Simulation summary

Calculations on monoclinic Ga2ZnSe3S (Cm) with HISS+SOC yield an average volume per atom of 23.0 Å3/atom. Calculations on CrB-type YGe (Cmcm) (uniaxial strain ∥ [100]: -3.6%) with GGA-PBEsol yield an average volume per atom of 21.7 Å3/atom. Calculations on trigonal WVSi2C4 (P3m1) with HSE yield an average volume per atom of 11.0 Å3/atom. Calculations on monoclinic ordered AlSb0.6As0.4 (Cm) with GGA-PBEsol yield an average volume per atom of 26.5 Å3/atom. With r²SCAN, we obtain for tetragonal Co2RhTi (P4/mmm) an average volume per atom of 12.1 Å3/atom. With BEEF-vdW, we obtain for monoclinic ordered CaOBr0.5Cl0.5 (C2/m) an average volume per atom of 22.4 Å3/atom. Calculations on orthorhombic In5As3SO2 (Pmm2) with LDA yield an average volume per atom of 25.5 Å3/atom. Calculations on trigonal PtZr2S6 (P-3m1) (uniaxial strain ∥ [1-100]: +2%) with rVV10 yield an average volume per atom of 22.0 Å3/atom. With r²SCAN+rVV10+SOC, we obtain for orthorhombic ordered Cs2AuSb0.5P0.5 (Amm2) an average volume per atom of 37.2 Å3/atom. Calculations on tetragonal Ni5SbTe2 (I4/mmm) (2 GPa) with rVV10 yield an average volume per atom of 17.2 Å3/atom. Calculations on rhombohedral Al9LaCa2 (R-3m) with PET-OMat-S (machine-learned potential) yield an average volume per atom of 20.7 Å3/atom. Calculations on rhombohedral VSr3PO8 (R3m) (5 GPa) with HSE yield an average volume per atom of 12.8 Å3/atom. With r²SCAN, we obtain for BaMgSi (Pnma) an average volume per atom of 27.8 Å3/atom. When BaMgSi (P4/nmm) is measured, the volume is 27.88 Å³/atom (diffraction). With PET-MAD-S 1.6+D3(BJ) (machine-learned potential), we obtain for trigonal AuI (P-3m1) an average volume per atom of 30.8 Å3/atom. In the lab, AuI (P42/ncm) shows a volume of 32.48 Å³/atom (diffraction). Calculations on MgHg3SSe2Te (Cm) (+2.4% biaxial strain in the (100) plane) with HSE yield an average volume per atom of 30.0 Å3/atom. With HSE, we obtain for orthorhombic InCoSc2 (Cmmm) (remark: doubtful: it relaxed to a cell whose proportions differ from the given one's by over 8%) an average volume per atom of 19.5 Å3/atom. With r²SCAN, we obtain for tetragonal Au4NiMg2 (I4/mmm) an average volume per atom of 17.3 Å3/atom. Calculations on tetragonal AgZn2Nb (P4/mmm) with HSE yield an average volume per atom of 16.0 Å3/atom. With LDA, we obtain for Ag3Cu2In (P-6m2) an average volume per atom of 15.4 Å3/atom. Calculations on hexagonal KGeSb (P6_3mc) with MS2 yield an average volume per atom of 31.7 Å3/atom. Calculations on hexagonal Al3Ag2La (P6/mmm) with MACE-MPA-0 (machine-learned potential) yield an average volume per atom of 20.0 Å3/atom. Calculations on tetragonal SnHf2Sb3 (P-4m2) ((100) plane strained biaxially by +1.5%) with r²SCAN yield an average volume per atom of 24.2 Å3/atom. With vdW-DF2, we obtain for cubic Ag3Pt (Pm-3m) (uniaxial strain ∥ [001]: -1%) an average volume per atom of 19.1 Å3/atom. Calculations on LiNbO2 (P63/mmc) with LDA yield an average volume per atom of 9.1 Å3/atom. Experimentally, it has a volume of 9.66 Å³/atom (diffraction). Calculations on Ti2PdCoZn2In2 (P-4m2) with r²SCAN yield an average volume per atom of 15.5 Å3/atom. With GGA-PBEsol, we obtain for trigonal GaIn2Na3O6 (P-31m) (uniaxial strain ∥ [0001]: +2%) an average volume per atom of 12.2 Å3/atom. Calculations on cuprite (Cu2O) (4 GPa) with rigid-ion Morse (force field) yield an average volume per atom of 12.6 Å3/atom. In the lab, Cu2O (Pn-3m) at ambient pressure shows a volume of 12.97 Å³/atom (diffraction). With MACE-MPA-0 (machine-learned potential), we obtain for tetragonal Fe2TbB2 (I4/mmm) an average volume per atom of 12.4 Å3/atom. With HSE, we obtain for AlB2-type ScB2 (P6/mmm) ((0001) plane strained biaxially by -0.8%) an average volume per atom of 9.8 Å3/atom. In the lab, unstrained ScB2 (P6/mmm) shows a volume of 10.08 Å³/atom (diffraction). With PET-OMat-S (machine-learned potential), we obtain for Li2Ga2Se3Te (C2) an average volume per atom of 25.6 Å3/atom. Calculations on monoclinic TiCaK2S4 (P2/m) with r²SCAN+D3(BJ)-ATM yield an average volume per atom of 23.2 Å3/atom. Calculations on W4Se3STe4 (Cm) with PET-OMAD-S+D3(BJ) (machine-learned potential) yield an average volume per atom of 21.0 Å3/atom.